DFT results

Calculations on Mg2BC [R3m] with r2SCAN yield an atomic volume of 11.5 Å^3/atom.

With r2SCAN+U, we obtain for monoclinic Ni4(AsO4)(PO4)F2 [No. 14] an atomic volume of 11.1 Å^3/atom.

Calculations on In3Ga [P4/mmm] with r2SCAN yield an atomic volume of 24.3 Å^3/atom.

With r2SCAN, we obtain for orthorhombic Pb2MgWO6 [No. 62] an atomic volume of 13.1 Å^3/atom. As measured, Pb2MgWO6 (Pnma) has a volume of 12.88 Å³/atom (diffraction).

Calculations on tetragonal Sr4PtBi2 [No. 122] with r2SCAN+rVV10 yield an atomic volume of 34.0 Å^3/atom.

Calculations on LiGaSi2As4 [I-4] with r2SCANh yield an atomic volume of 21.4 Å^3/atom.

With PBEsol, we obtain for rhombohedral Sc3BN [No. 166] an atomic volume of 14.7 Å^3/atom.

Calculations on trigonal WSiP3 [No. 156] with rev-vdW-DF2 yield an atomic volume of 18.0 Å^3/atom.

Calculations on monoclinic In2Se3 [No. 4] with r2SCAN+rVV10 yield an atomic volume of 26.1 Å^3/atom. Measurements on In2Se3 (R-3m) find a volume of 27.85 Å³/atom (diffraction).

With r2SCAN+rVV10, we obtain for Y4Te3I [Cmmm] an atomic volume of 29.7 Å^3/atom.

Calculations on orthorhombic CdSbAs [No. 24] with r2SCAN+rVV10 yield an atomic volume of 27.6 Å^3/atom.

Calculations on monoclinic Cu3AlGeS5 [No. 4] with r2SCAN yield an atomic volume of 18.4 Å^3/atom.

Calculations on trigonal TlPd2Se3 [No. 164] with r2SCAN+rVV10 yield an atomic volume of 22.6 Å^3/atom.

Calculations on monoclinic Y5N3F4 [No. 12] with r2SCAN+D4 yield an atomic volume of 14.2 Å^3/atom.

With r2SCAN, we obtain for monoclinic KBiP2S6 [No. 4] an atomic volume of 25.1 Å^3/atom. Measurements on it find a volume of 24.25 Å³/atom (293 K, diffraction).

Calculations on orthorhombic K2Se3 [No. 71] with r2SCAN+rVV10 yield an atomic volume of 28.1 Å^3/atom. As measured, K2Se3 (Cmc21) has a volume of 30.89 Å³/atom (diffraction).

With HSE06+D3, we obtain for orthorhombic ordered W0.5Mo0.5S2 [No. 59] an atomic volume of 16.7 Å^3/atom.

Calculations on trigonal Au3AsS3 [No. 164] with r2SCAN+rVV10 yield an atomic volume of 26.9 Å^3/atom.

Calculations on alpha-B2O3 with r2SCAN yield an atomic volume of 9.1 Å^3/atom. In experiments on it, the volume is 9.05 Å³/atom (diffraction).

Calculations on W2ReTc [Fm-3m] with r2SCAN yield an atomic volume of 15.2 Å^3/atom.

With PBEsol, we obtain for trigonal PmAl2Ge2 [No. 164] an atomic volume of 21.1 Å^3/atom.

With r2SCAN, we obtain for SrV2O6 [C2/m] an atomic volume of 15.4 Å^3/atom. Measurements on SrV2O6 (Pnma) find a volume of 12.49 Å³/atom (diffraction).

Calculations on rhombohedral Li5Tl2 [No. 166] with r2SCAN yield an atomic volume of 18.6 Å^3/atom. In experiments on it, the volume is 18.71 Å³/atom (diffraction).

Calculations on Li2H [R-3m] with optB86b-vdW yield an atomic volume of 11.6 Å^3/atom.

Calculations on tetragonal TiAl4 [No. 87] with r2SCAN yield an atomic volume of 15.9 Å^3/atom.

With r2SCAN, we obtain for C54-TiSi2 an atomic volume of 14.0 Å^3/atom. When TiSi2 (Fddd) is measured, the volume is 14.14 Å³/atom (diffraction).

Calculations on triclinic ordered Bi6W0.5Mo1.5TeO18 [No. 1] with r2SCAN yield an atomic volume of 13.6 Å^3/atom.

With r2SCAN, we obtain for chalcopyrite CuFeS2 an atomic volume of 18.0 Å^3/atom. In experiments on it, the volume is 18.22 Å³/atom (diffraction).

With r2SCAN, we obtain for trigonal MgMn2Se2S [No. 156] an atomic volume of 24.1 Å^3/atom.

With optB86b-vdW, we obtain for hexagonal LaBi2Te4I [No. 186] an atomic volume of 37.4 Å^3/atom.

With r2SCAN, we obtain for Na3IrB [P1] an atomic volume of 23.4 Å^3/atom.

With r2SCAN, we obtain for monoclinic Y3CCl [No. 12] an atomic volume of 22.2 Å^3/atom.